First-principles data

Within DFT-PBEsol, SiO2 in C2/m is found to have a volume of 8 Å3/atom. Experiment gives SiO2 (P3221) a volume of 12.56 Å³/atom (diffraction).

Ga3AlAsP3 in Pmm2 was studied in PET-OMat-S (machine-learned potential), where its volume equals 22 Å3/atom.

Within optB88-vdW, Ca2PCl in R-3m is found to have a volume of 25 Å3/atom.

Mg2GeO4 in Fd-3m was studied in BLYP, where its volume equals 11 Å3/atom. In the lab, it shows a volume of 10.01 Å³/atom (diffraction).

Within DFT-r2SCAN, In5AlAs2Sb4 in P3m1 is found to have a volume of 32 Å3/atom.

Within PBEsol+U, Y2CuZnP2O2 in P-4m2 is found to have a volume of 15 Å3/atom.

Within DFT-HSE06, Mo2Al in P6_3/mmc is found to have a volume of 15 Å3/atom.

Na2CdSiSe4 in I-4 was studied in DFT-PBEsol, where its volume equals 27 Å3/atom.

Within DFT-PBEsol, Sr5Mg in P-62m is found to have a volume of 46 Å3/atom.

rock-salt HfC was studied in DFT-r2SCAN, where its volume equals 12 Å3/atom.

Ca2PtAuP2 in P-6m2 was studied in HISS+SOC, where its volume equals 20 Å3/atom.

Within DFT-r2SCAN, TaNb2Cr2Mo in Cmmm ((010) plane strained biaxially by -1.2%) is found to have a volume of 15 Å3/atom.

Within DFT-PBEsol, V4Ga2CN in P-3m1 is found to have a volume of 11 Å3/atom.

Within r²SCAN+rVV10, ZnZr3N in Pmmm is found to have a volume of 18 Å3/atom.

Ac2O3 in P-3m1 (under an applied pressure of 8 GPa) was studied in r²SCAN+rVV10, where its volume equals 17 Å3/atom. When Ac2O3 (P-3m1) at ambient pressure is measured, the volume is 18.16 Å³/atom (diffraction).

Within DFT-PBEsol, ZnO2 in Pa-3 ((001) plane strained biaxially by +2%) is found to have a volume of 10 Å3/atom.

Pt3Al in R-3m was studied in mBEEF, where its volume equals 14 Å3/atom.

Within optB88-vdW, LaPdP in I4_1md is found to have a volume of 22 Å3/atom.

ordered Mg0.5Zn0.5O in Cmmm was studied in DFT-r2SCAN, where its volume equals 12 Å3/atom.

Within DFT (LDA), Ag2WSe4 in I-42m is found to have a volume of 25 Å3/atom.

Within DFT-r2SCAN, chalcostibite CuSbS2 in Pnma is found to have a volume of 21 Å3/atom. In experiments on CuSbS2 (Pnma), the volume is 20.69 Å³/atom (diffraction).

Within DFT-r2SCAN, La2Pt2O3N in Fmmm is found to have a volume of 15 Å3/atom.

Within DFT-r2SCAN, Ga3AlN2Sb2 in R3m is found to have a volume of 18 Å3/atom.

Within PET-MAD-S 1.6+D3(BJ) (machine-learned potential), ScAsS2 in P1 is found to have a volume of 23 Å3/atom.